First-principles data

formula	space group	case	functional	remark	result	measured
CdCo2O4	Fd-3m	-	HSE06	-	calculated smallest direct band-gap energy E$_{g}$,dir 3.89 eV	-
ordered CdSn$_{0.5}$Si$_{0.5}$P$_{2}$	I$\bar{4}$, no. 82	(100)-oriented surface	r2SCAN+rVV10	-	E$_{surf}$ 1.03 J/m^2	-
AgZnGaSe$_{3}$	Cc, no. 9	-	r2SCAN	-	magnetic moment per atom 0.00 μ_B/atom	-
Sc$_{3}$S	Cmcm, no. 63	-	r2SCAN+rVV10	-	volumetric mass density 3.50 g/cc; energy above the convex hull of competing phases 64 meV/atom; cohesive energy per atom 4.95 eV per atom; N(E$_{F}$) 0.68 per eV per atom	-
TlHo$_{3}$Te$_{2}$	Immm, no. 71	-	RPBE	-	ΔE_CO* (RPBE) -0.75 eV	-
La$_{2}$(CN$_{2}$)$_{3}$	C2/m, no. 12	-	DD-RSH-CAM with spin-orbit coupling	-	calculated bandgap 4.75 eV	-
CuNb$_{3}$O$_{8}$	P2$_{1}$/c, no. 14	-	HSE06	-	calculated bandgap 1.75 eV	band gap = 1.27 eV (powder, optical absorption edge)
MnIrO4	I41md	-	HSE06	-	calculated bandgap 1.26 eV	-
PaVB4	Pbam	-	r2SCAN	-	cell volume per atom 10.3 A^3/atom	-
Ba$_{24}$Bi$_{15}$PaO$_{64}$	R3m, no. 160	-	r2SCAN	-	magnetic moment per atom 0.00 μ_B/atom	-
Sr$_{6}$ZrO$_{8}$	Fm$\bar{3}$m, no. 225	-	HSE06	-	calculated smallest direct band-gap energy E$_{g}$,dir 5.32 eV; volumetric mass density 4.76 g/cc; energy above the convex hull of competing phases 7 meV/atom	-
Al$_{2}$TeSe$_{4}$	I4/m, no. 87	(110)-oriented surface	r2SCAN+rVV10	-	E$_{surf}$ 0.37 J/m^2	-
ZrTaC2	R-3m	(10-14) surface	RPBE	-	N adsorption energy (RPBE) 0.31 eV	-
cubic GaAs	-	$\mathrm{Ge_{Ga}}$	a hydrogen-like model (on r2SCAN's band mass)	a hydrogen-like estimate	donor level below the CBM (HSE06) 0.01 eV; deepest defect transition level measured from the nearer of the VBM and CBM (HSE06) 0.01 eV	-
Ag2In2GeSe6	Cc	-	r2SCAN+rVV10	-	ΔE$_{f}$ -0.45 eV per atom	-
BaAg$_{2}$S$_{2}$	P$\bar{3}$m1, no. 164	$\mathrm{H_{i}}$	r2SCAN, against HSE06's band edges	-	donor depth below E$_{c}$ 0.48 eV; deepest defect transition level, from the nearer of the VBM and CBM 0.48 eV; acceptor level position above E$_{v}$ 1.49 eV; H⁺ interstitial formation energy at the valence band edge 0.23 eV	-